Calculated properties

Task: estimate the HSE12s result for Ga4AlP2BiSb2 [Cm].
Answer: volume 25.6 Å³/atom

Task: estimate the GGA-PBEsol result for CoWMo6 [C2/m, monoclinic] (remark: not the ground state).
Answer: volume 14.9 Å³/atom

Task: estimate the HSE06 result for AgInSn2 [P4/mmm, tetragonal].
Answer: volume 24.7 Å³/atom

Q: What does GGA-PBEsol give for HfLi3CuZn [R3m, rhombohedral]?
A: The volume is 14.2 Å³/atom.

Q: What does vdW-DF3-opt2 give for Ag3TlTiS4 [P-43m, cubic]?
A: The volume is 25.4 Å³/atom.

Q: What does LDA give for VRe [Pm-3m]?
A: The volume is 13.4 Å³/atom.

Q: What does LAK give for TiPd2 [I4/mmm, tetragonal] (under uniaxial strain of +1% in the [100] direction)?
A: The volume is 16.1 Å³/atom.

Task: estimate the LDA result for GaAl2BN4 [Pm, monoclinic].
Answer: volume 9.2 Å³/atom

Q: What does PET-OMAD-S (machine-learned potential) give for CdZn3Se3Te [Cm, monoclinic]?
A: The volume is 25.2 Å³/atom.

Experimentally, ScRbO2 (P63/mmc) has a volume of 14.63 Å³/atom (diffraction).
Task: estimate the LDA+U result for ScRbO2 [R-3m].
Answer: volume 13.8 Å³/atom

Q: What does r²SCAN give for MgSr2Zn [Fm-3m, cubic]?
A: The volume is 33.0 Å³/atom.

Task: estimate the LDA result for BaAuIn2Ge [I4mm, tetragonal].
Answer: volume 24.3 Å³/atom

Q: What does GGA-PBEsol give for Sr2Lu2Cu2Se3S3 [Cm] (+3% uniaxial strain along [010])?
A: The volume is 21.9 Å³/atom.

Task: estimate the r²SCAN result for HfAg [Pmma].
Answer: volume 19.2 Å³/atom

Q: What does GGA-PBEsol give for TaMo2CrN2 [P4mm, tetragonal]?
A: The volume is 11.6 Å³/atom.

Task: estimate the GGA-PBEsol result for HfCo2B2 [I4/mmm, tetragonal].
Answer: volume 9.9 Å³/atom

Q: What does HISS give for diiron silicide [P-3m1, trigonal] (biaxially strained by -0.5% in the (0001) plane) (remark: doubtful)?
A: The volume is 11.8 Å³/atom.

Q: What does GGA-PBEsol give for Cu2Al2SeS3 [C2, monoclinic] (under uniaxial strain of +2% in the [010] direction)?
A: The volume is 18.9 Å³/atom.

In the lab, unstrained SiC (6-layer polytype, P63mc) shows a volume of 10.36 Å³/atom (diffraction).
Q: What does GFN1-xTB (tight binding) give for moissanite-6H (silicon carbide) (biaxially strained by +0.8% in the (0001) plane)?
A: The volume is 11.4 Å³/atom.

Task: estimate the HSE06 result for PbHgS2 [Pmc2_1, orthorhombic].
Answer: volume 30.3 Å³/atom

Task: estimate the LDA result for ZrZnAg [P4/nmm, tetragonal].
Answer: volume 17.0 Å³/atom

Task: estimate the LDA result for Sr4SbTe2Cl [I4/mmm].
Answer: volume 33.4 Å³/atom

Q: What does r²SCAN+D3(BJ)-ATM give for Hg4CdSeTe4 [R3m, rhombohedral]?
A: The volume is 33.8 Å³/atom.

Task: estimate the MACE-MPA-0 (machine-learned potential) result for InGaY4N6 [Cm, monoclinic].
Answer: volume 16.2 Å³/atom